| Crystal | Space group | Case | Theory | Remark | Calculated Eg [eV] | experiment |
|---|---|---|---|---|---|---|
| trigonal Hf3CrAl2C2 | P3m1 | - | rSCAN | - | 0.00 | - |
| monoclinic Ag2HgSiS2Te2 | C2 | - | evGW0@r²SCAN | - | 1.14 | - |
| delta-Al3Ni2 | - | - | mBEEF | - | 0.00 | - |
| tetragonal Y6In3O2 | I4/mmm | +1.6% equibiaxial strain in (001) | HSE06 | - | 0.00 | - |
| rhombohedral WMoO6 | R3m | -1.5% (0001) biaxial strain, out-of-plane dimension fixed | r²SCAN | - | 2.11 | - |
| tetragonal AgIn2PSe2 | I-4m2 | - | TASK | - | 0.94 | - |
| orthorhombic FePd2Se2 | Ibam | under uniaxial strain of -1.6% in the [010] direction | PBEsol | - | 0.00 | - |
| orthorhombic Ta2Se5 | Pmmn | - | HISS | - | 1.58 | - |
| 2H-WTe2 | - | under uniaxial strain of -0.75% in the [11-20] direction | MN12-SX | - | 1.27 | WTe2 (1T'): band gap 0.06 eV (monolayer, film, epitaxial, approximate, spin-orbit gap, STS and ARPES) |
| monoclinic K2AgAuSe2 | C2/m | - | EV93 | - | 2.27 | - |
| rhombohedral In3AlP4 | R-3m | under uniaxial strain of +3% in the [0001] direction | HSE06 | - | 0.00 | In3AlP4 (alloy, P63mc): band gap 2.05 eV (nanostructure, 300 K, cathodoluminescence) |
| C22H24S2 | P-1 | at 0.5 GPa | GAM | - | 2.74 | - |
| SrCu2O3 | Cmmm | - | r²SCAN | - | 0.00 | - |
| MnFe6 | C2/m | +3% uniaxial strain along [010] | HSE06 | not the ground state; doubtful: it relaxed to a cell whose proportions differ from the given one's by over 8% | 0.00 | - |
| rhombohedral Ti2Co3Ga | R-3m | at the lattice parameters of Sc2Co3Ga | r²SCAN | - | 0.00 | - |
| Pt2Ge2SSe3 | I4/mmm | at 4 GPa | r²SCAN | - | 0.00 | - |